formula & space group & system & theory & remark & volume per atom [A^3/atom] & experiment \\
\hline
rhombohedral lanthanum gallate & R-3c & relaxed from R-3c & PBE & - & 12 & volume 11.91 Å³/atom (diffraction) \\
ordered PbSnSe1.5Te1.5 & Cm & - & LDA & - & 28 & - \\
NiCo2Si6 & P-3m1 & under uniaxial strain of +2.4% in the [0001] direction & GFN1-xTB (tight binding) & - & 14 & - \\
Ti2ZrN3 & I4/mmm & -2% equibiaxial strain in (001) & PBE & - & 10 & - \\
TiTaWN3 & Pm & - & MACE-MPA-0 (machine-learned potential) & - & 10 & - \\
Nb2SeTe3 & P3m1 & - & r2SCAN+D3(BJ) & - & 26 & - \\
Sn8S2Se3Te3 & Pmm2 & - & PBE & - & 30 & - \\
YBaAs & I4/mmm & - & PBE & - & 29 & - \\
ordered W0.5Mo0.5S0.75Se1.25 & P3m1 & - & PBE+D3(BJ) & - & 19 & - \\
HfGeSi2O8 & P3m1 & - & PET-OMAD-S (machine-learned potential) & - & 21 & - \\
Pt2Mo-type Ni2V & Immm & external pressure of 4.5 GPa & MEAM (force field) & doubtful: it relaxed to a cell whose proportions differ from the given one's by over 8% & 12 & Ni2V (Immm) at ambient pressure: volume 11.57 Å³/atom (diffraction) \\
Ti5CN4 & R-3m & -2% biaxial strain in the (0001) plane & PBEsol & - & 9 & - \\
NiPdCo & P3m1 & - & SevenNet-0 (machine-learned potential) & - & 13 & - \\
1T-titanium diselenide & - & external pressure of 4 GPa & PBE+D3(BJ) & - & 19 & TiSe2 (P-3m1) at ambient pressure: volume 21.80 Å³/atom (diffraction) \\
NaCl-type barium telluride & - & - & LDA & - & 41 & volume 42.62 Å³/atom (diffraction) \\
HfTiCu2Ge2 & I4mm & +3.6% biaxial strain in the (110) plane & PBEsol & - & 16 & - \\
GeSi4C5 & I-4 & -2% uniaxial strain along [110] & PET-MAD-S 1.6+D3(BJ) (machine-learned potential) & - & 10 & - \\
CaNiB3O7 & Cmme & - & PBE+U & - & 9 & - \\
hcp nickel & - & magnetic moments reversed on every other (11-20) plane & PBEsol & - & 10 & Ni (Fm-3m): volume 10.94 Å³/atom (diffraction) \\
Ti2NbN3 & Immm & - & r²SCAN & - & 10 & - \\
ordered Si1.5Ge0.5C & P3m1 & external pressure of 1 GPa & rev-vdW-DF2 & - & 14 & - \\
ScTaSb2Cl2 & P2/m & at 4 GPa & PBE+D3(BJ) & - & 21 & - \\
chalcopyrite AgGaS2 & I-42d & - & LDA & - & 20 & volume 21.15 Å³/atom (diffraction) \\
Cd3Hg3S5Se & P3m1 & -3% biaxial strain in the (0001) plane & PET-OMAD-S (machine-learned potential) & - & 25 & - \\